Computed values

GGA-PBE gives hexagonal FePtSb (space group P-62m) a volume of 17.1 A^3/atom.
GGA-PBEsol predicts that Ga2AlN3 (space group Immm) has a volume of 9.0 A^3/atom.
SevenNet-0 (machine-learned potential) gives Co2NiSi6 (space group Immm) a volume of 13.0 A^3/atom.
GGA-PBE gives rhombohedral CdMgSSe (space group R3m) a volume of 26.4 A^3/atom.
SevenNet-l3i5 (machine-learned potential) gives trigonal As2B6PSb3 (space group P31m) a volume of 15.3 A^3/atom.
GGA-PBE predicts that cubic Li2PtSb (space group F-43m) has a volume of 16.0 A^3/atom.
PET-MAD-S 1.6 (machine-learned potential) predicts that monoclinic AsGaIn3N3 (space group Pm) has a volume of 17.0 A^3/atom.
PET-OMat-S (machine-learned potential) gives cubic ordered Mg0.75Cd0.25O (space group Pm-3m) a volume of 11.0 A^3/atom.
PET-OMat-S (machine-learned potential) gives Ca2Sb (space group I4/mmm) a volume of 32.0 A^3/atom. In experiments on Ca2Sb (I4mm), the volume is 30.04 Å³/atom (diffraction).
non-SCC DFTB (tight binding) gives tetragonal silicon dioxide (SiO2) (space group I-4) (remark: doubtful) a volume of 14.9 A^3/atom. In experiments on SiO2 (P3121), the volume is 12.58 Å³/atom (diffraction).
PET-OMAD-S (machine-learned potential) predicts that monoclinic ordered Ge0.5Si0.5O2 (space group P21/c) has a volume of 8.6 A^3/atom.
MACE-MPA-0 (machine-learned potential) predicts that monoclinic GeSi5Ta3 (space group C2) has a volume of 14.7 A^3/atom.
PET-OMat-S+D3(BJ) (machine-learned potential) predicts that monoclinic Ga4SSeTe2 (space group Cm) has a volume of 26.4 A^3/atom.
r²SCAN predicts that orthorhombic Cu2Fe4NiPt (space group Amm2) has a volume of 12.2 A^3/atom.
GGA-PBE gives trigonal Al6AsNSb4 (space group P3m1) a volume of 25.7 A^3/atom.
GGA-PBE predicts that orthorhombic CoPW (space group Pnma) has a volume of 12.2 A^3/atom.
GGA-PBE gives PtNiCuZn (space group Pmm2) a volume of 13.1 A^3/atom.
GGA-PBE predicts that delafossite PdCoO2 (space group R-3m) has a volume of 10.5 A^3/atom.
r²SCAN gives orthorhombic elemental silicon (Si) (space group Cmcm) a volume of 20.2 A^3/atom. As measured, Si (Fd-3m) has a volume of 20.02 Å³/atom (diffraction).
GGA-PBE predicts that orthorhombic AuCuSn2 (space group Pnnm) has a volume of 21.7 A^3/atom.
GGA-PBEsol gives zinc blende Si0.5Ge0.5 (space group F-43m) a volume of 21.5 A^3/atom.
GGA-PBEsol predicts that monoclinic Ge2NbSi2W (space group C2/m) has a volume of 14.7 A^3/atom.
GGA-PBE predicts that ZnTlGaO4 (space group R3m) has a volume of 12.8 A^3/atom.
LDA gives orthorhombic B2Fe3Ni (space group Fmm2) a volume of 8.3 A^3/atom.